Calculations on Mo (P6/mmm) with DFT (r2SCAN) yield a density of states within about 0.2 eV of the Fermi energy of 1.272 states/eV per atom and an average v_F of 4.228 10⁵ m/s. With DFT (r2SCAN), we obtain for NaCl-type HfC (+1% axial strain in the [110] direction) a density of states within about 0.2 eV of the Fermi energy of 0.122 states/eV per atom, a direction-averaged Drude plasma frequency of 3.704 eV, a direction-averaged ρλ of 27.47 10⁻¹⁶ Ω m², an E(ε) − E(0) of 1.724 meV/atom and a longitudinal stress in uniaxial tension (+) or compression (−) of 4.479 GPa. With hybrid DFT (HSE06), we obtain for TiVCN (P4mm) a density of states within about 0.2 eV of the Fermi energy of 0.325 states/eV per atom. Calculations on Si₄C₃Ge (P4̄3m) (pressure: 6 GPa) with DFT (PBEsol) yield a density of states within about 0.2 eV of the Fermi energy of 0.149 states/eV per atom. With DFT (r2SCAN), we obtain for PdTe₅ (P2/m) (applied [100]–[010] shear of +5.4%) a density of states within about 0.2 eV of the Fermi energy of 0.356 states/eV per atom, an E(ε) − E(0) of 5.953 meV/atom and a shear stress τ of 1.286 GPa. Calculations on InAgTe₂ (R3m) with DFT (r2SCAN) yield a density of states within about 0.2 eV of the Fermi energy of 0.135 states/eV per atom, a G_VRH of 11.30 GPa, an E_VRH of 30.92 GPa, a structural energy difference relative to the I4̄2d form of 62.85 meV/atom, a VRH Poisson's ratio of 0.368 and a longitudinal acoustic velocity (polycrystalline average) of 3.059 km/s. In experiments on InAgTe2 (diamond-like, I-42d), the longitudinal speed of sound is 3.159 km/s (ceramic, ultrasonic resonance interference). With SG4, we obtain for Ti (P6/mmm) (remark: doubtful: the average over energy may be far from the value at the Fermi level itself, and can even change the other way) a density of states within about 0.2 eV of the Fermi energy of 0.976 states/eV per atom. With DFT (PBEsol), we obtain for Ti4CN3 (I4/mmm) (on the lattice of Zr4CN3) a density of states within about 0.2 eV of the Fermi energy of 0.421 states/eV per atom. Calculations on Cu₃Te₂ (P3̄m1) (lattice parameters set to Ag₃Te₂ values) with DFT (r2SCAN) yield a density of states within about 0.2 eV of the Fermi energy of 0.503 states/eV per atom, a direction-averaged Drude plasma frequency of 3.423 eV, an ab-plane unscreened plasma frequency of 3.628 eV, an unscreened plasma frequency along c of 2.969 eV, a direction-averaged ρλ of 21.41 10⁻¹⁶ Ω m² and an in-plane ρλ product of 20.11 10⁻¹⁶ Ω m². Calculations on ZnZr (Pnma) with DFT (PBEsol) yield a density of states within about 0.2 eV of the Fermi energy of 0.633 states/eV per atom. With hybrid DFT (HSE06), we obtain for Nb3C2 (R3m) (on the lattice of Zr3C2) a density of states within about 0.2 eV of the Fermi energy of 0.454 states/eV per atom. With DFT (PBEsol), we obtain for Sc₂GeTe (R3̄m) a density of states within about 0.2 eV of the Fermi energy of 0.195 states/eV per atom, an average v_F of 5.870 10⁵ m/s, a G_VRH of 41.82 GPa, an E_VRH of 105.5 GPa, a C11 of 125.3 GPa and a C12 of 42.43 GPa. Calculations on AlZnLa (Imm2) with TM yield a density of states within about 0.2 eV of the Fermi energy of 0.541 states/eV per atom. Calculations on Ti2Ga (Cmcm) with DFT (PBEsol) yield a density of states within about 0.2 eV of the Fermi energy of 1.009 states/eV per atom. Calculations on Sc4In2AsTe (Cmmm) with optB88-vdW yield a density of states within about 0.2 eV of the Fermi energy of 0.690 states/eV per atom. Calculations on SnAgTa₆ (Pm3̄) with TPSS (remark: doubtful: the average over energy may be far from the value at the Fermi level itself, and can even change the other way) yield a density of states within about 0.2 eV of the Fermi energy of 1.426 states/eV per atom. With SCAN, we obtain for CdAu₂Sr (R3̄m) a density of states within about 0.2 eV of the Fermi energy of 0.379 states/eV per atom and an average v_F of 8.697 10⁵ m/s. With DFT (r2SCAN), we obtain for RuPt2Al4 (R-3m) (-1% uniaxial strain along [0001]) a density of states within about 0.2 eV of the Fermi energy of 0.257 states/eV per atom, an E(ε) − E(0) of 1.190 meV/atom and a longitudinal stress in uniaxial tension (+) or compression (−) of -2.549 GPa. Calculations on MoNb₅ (Cmmm) with hybrid DFT (HSE06) yield a density of states within about 0.2 eV of the Fermi energy of 0.858 states/eV per atom. With DFT (r2SCAN), we obtain for Pt₂CaB₂C (I4/mmm) (lattice parameters set to SrPt₂B₂C values) a density of states within about 0.2 eV of the Fermi energy of 0.129 states/eV per atom, a direction-averaged Drude plasma frequency of 3.357 eV, an ab-plane unscreened plasma frequency of 3.301 eV, an unscreened plasma frequency along c of 3.466 eV, a direction-averaged ρλ of 30.22 10⁻¹⁶ Ω m² and an in-plane ρλ product of 31.72 10⁻¹⁶ Ω m². Calculations on Zr₂S₃Te (P3m1) (lattice parameters set to Sn₂S₃Te values) with BEEF-vdW (remark: doubtful: it relaxed to a cell whose proportions differ from the given one's by over 8%) yield a density of states within about 0.2 eV of the Fermi energy of 0.281 states/eV per atom. Calculations on V2AuC (R-3m) with DFT (PBEsol) yield a density of states within about 0.2 eV of the Fermi energy of 0.583 states/eV per atom, an average v_F of 3.541 10⁵ m/s, a G_VRH of 108.2 GPa, an E_VRH of 277.7 GPa, a C11 of 373.4 GPa and a C12 of 122.2 GPa. With DFT (PBEsol), we obtain for trigonal BaSi₂ (applied [0001]–[11̄00] shear of +5.4%) a density of states within about 0.2 eV of the Fermi energy of 0.385 states/eV per atom, an average v_F of 5.714 10⁵ m/s, a direction-averaged Drude plasma frequency of 4.120 eV, a direction-averaged ρλ of 20.01 10⁻¹⁶ Ω m², an E(ε) − E(0) of 11.54 meV/atom and a shear stress τ of 2.786 GPa. With DFT (r2SCAN), we obtain for Pt₄Ta (I4/m) a density of states within about 0.2 eV of the Fermi energy of 0.984 states/eV per atom. Calculations on L12 InMg₃ (Pm3̄m) with WC yield a density of states within about 0.2 eV of the Fermi energy of 0.402 states/eV per atom and an average v_F of 10.57 10⁵ m/s. With rVV10, we obtain for NbSnSeTe3 (P3m1) (remark: doubtful: two programs disagree under rVV10) a density of states within about 0.2 eV of the Fermi energy of 0.900 states/eV per atom. With DFT (LDA), we obtain for Cu₂CaSr (Amm2) a density of states within about 0.2 eV of the Fermi energy of 0.530 states/eV per atom and an average v_F of 5.257 10⁵ m/s. Calculations on AlSrO₃ (Pm3̄m) (applied [110]–[001] shear of +1.5%) with hybrid DFT (HSE06) yield a density of states within about 0.2 eV of the Fermi energy of 0.454 states/eV per atom, an E(ε) − E(0) of 0.611 meV/atom and a shear stress τ of 1.238 GPa. Calculations on V (Im-3m) (-1.5% uniaxial strain along [111]) with DFT (PBEsol) (remark: doubtful: the average over energy may be far from the value at the Fermi level itself, and can even change the other way) yield a density of states within about 0.2 eV of the Fermi energy of 1.727 states/eV per atom. Calculations on Mo₂Ti₂CN₃ (Imm2) with rSCAN yield a density of states within about 0.2 eV of the Fermi energy of 0.562 states/eV per atom. Calculations on hcp Mg (P6₃/mmc) (-2.4% axial strain in the [112̄0] direction) with r2SCAN+D3(BJ) yield a density of states within about 0.2 eV of the Fermi energy of 0.352 states/eV per atom, an average v_F of 9.320 10⁵ m/s, a direction-averaged Drude plasma frequency of 7.337 eV, a direction-averaged ρλ of 10.67 10⁻¹⁶ Ω m², an E(ε) − E(0) of 2.741 meV/atom and a longitudinal stress in uniaxial tension (+) or compression (−) of -1.669 GPa. With DFT (PBEsol), we obtain for CuHf3N4 (Pm-3m) a density of states within about 0.2 eV of the Fermi energy of 0.286 states/eV per atom, a G_VRH of 154.0 GPa, an E_VRH of 388.0 GPa, a C11 of 539.0 GPa, a C12 of 134.0 GPa and a C44 of 128.1 GPa.